NiRu₇B₁₆ (Imm2) | r²SCAN | incompressibility: 288 GPa
Ba₁₀V₆O₂₅ (P6̄) | HSE | E_f: -2.96 eV per atom
BaCoGa₆ (110) surface (P4/mmm), without spin polarization | GGA-PBEsol | workfunction: 3.68 eV
CuAsS₂ (Pnma) | r2SCAN+rVV10 | cell volume per atom: 18.9 A^3/atom
TaSe₂S (P2₁/m) | r²SCAN | theoretical density: 7.36 g/cm3 | ΔE vs. competing phases: 44 meV/atom | cohesive energy: 4.75 eV per atom | DOS at EF: 0.27 per eV per atom
ZnIn₂GeN₄ (I4̄) | HSE | calculated band-gap energy: 1.51 eV
SrBi₂O₂F₄ (I4/mmm) | r2SCAN+rVV10 | E_f: -2.75 eV per atom
Ba₂CaLa₅Ga₁₂ (R3̄m) | r2SCAN+rVV10 | net magnetization: 0.00 Bohr magnetons per atom
Cd₃Te₂Cl₂ (Amm2), Va_Cl center | the study of a defect in DD-RSH-CAM (with r2SCAN+rVV10's lattice and size correction) | EC − ED (DD-RSH-CAM): 0.71 eV | defect acceptor level above the VBM (DD-RSH-CAM): 1.88 eV | energy distance from the anion vacancy's deepest charge transition level to the closer band edge with the DD-RSH-CAM hybrid functional: 0.71 eV
Ca₄SnSe₂S₃ (001) surface (P4/nmm) | r²SCAN | γ_surf: 0.18 J m⁻²
NbSbO₅ (Cc), neutral Va_O center | GGA-PBEsol | vacancy-induced change in total magnetic moment: 0.00 Bohr magnetons
ArHgXe₃₄ (P6̄m2) | rev-vdW-DF2 | E_f: -0.14 eV per atom
La2Ti3O9 (Cm), (20-1) surface | r²SCAN | γ_surf: 1.08 J m⁻²
Sc2NF (P63/mmc) | r²SCAN | shear modulus of elasticity: 46 GPa | Young's modulus: 122 GPa
Ga2Al2Ge4TeSe3 (R3m), (0001) surface, against: TiO2 | band alignment (HSE06, as a correction to r2SCAN) (remark: from the mean of two unlike faces) | HSE06 electron barrier height Φe from rutile-phase TiO₂: 1.21 eV | HSE06 hole injection barrier from rutile TiO₂: -3.44 eV | HSE06 minimum band offset relative to rutile TiO₂: -3.44 eV
Al2W3N6 (Cmcm), (011) surface | r²SCAN | γ_surf: 2.42 J m⁻²
Cs3Ta2As4O12Cl (C2/m), Ge on As's site | the study of a defect (r2SCAN, against HSE06's band edges) | dopant formation energy ΔEf at EF = E_VBM + Eg/2: 1.15 eV
Cs2CaSnBr6 (P21/c) | r2SCAN+rVV10 | theoretical density: 4.05 g/cm3 | ΔE vs. competing phases: 6 meV/atom | cohesive energy: 3.41 eV per atom
Fe3Co8Ni12B6 (Fm-3m) | r²SCAN | largest local moment: 3.19 Bohr magnetons | magnetization: 0.96 T | unsigned degree of spin polarisation at EF: 44 % | energy change from FM to the most stable non-FM ordering: 66 meV per magnetic atom
SrCa2Ru2O7 (Cmc21), (100) surface | r²SCAN (remark: on (100), O next to Ca, H to O) | EFS(H₂O dissociation, adjacent fragments, r²SCAN): -1.30 eV
Ti9W2O24 (C2) | r2SCAN+rVV10 | net magnetization: 0.00 Bohr magnetons per atom
RbBe2Al7V2O18 (R-3m) | r²SCAN | calculated direct gap Eg^dir: 3.30 eV
Mg3Cu3Be (P3m1) | GGA-PBEsol | cell volume per atom: 14.5 A^3/atom
Ba₆Ga₁₀Al₂O₂₃(O₂) (C2) | HSE | calculated band-gap energy: 4.97 eV
Ti₃N₂ (C2/m) | r²SCAN | theoretical density: 5.05 g/cm3 | ΔE vs. competing phases: 5 meV/atom | cohesive energy: 6.39 eV per atom | DOS at EF: 0.56 per eV per atom
Cs₃Ga₆Ge₇As₄ (F4̄3m) | r2SCAN+rVV10 | incompressibility: 54 GPa
Sc₅Ti₄N₇ (C2/m) | r²SCAN | calculated band-gap energy: 0.00 eV
Zr₂VMnGe₂ (P4̄m2) | r²SCAN | theoretical density: 6.99 g/cm3 | ΔE vs. competing phases: 15 meV/atom | cohesive energy: 5.22 eV per atom | DOS at EF: 0.33 per eV per atom
Ti2TcBe (P4/mmm) | r²SCAN | shear modulus of elasticity: 77 GPa | Young's modulus: 197 GPa
InCl (Cmcm) | HSE06+D3 | cell volume per atom: 28.1 A^3/atom; vs observed: InCl (P213): volume = 29.56 Å³/atom (diffraction)
Cu₁₇S₈ (P2) | r2SCAN+rVV10 | theoretical density: 6.26 g/cm3 | ΔE vs. competing phases: 93 meV/atom | cohesive energy: 3.91 eV per atom | DOS at EF: 0.10 per eV per atom
Ag₂ZrSiO₅ (Pnma) | HSEsol | net magnetization: 0.00 Bohr magnetons per atom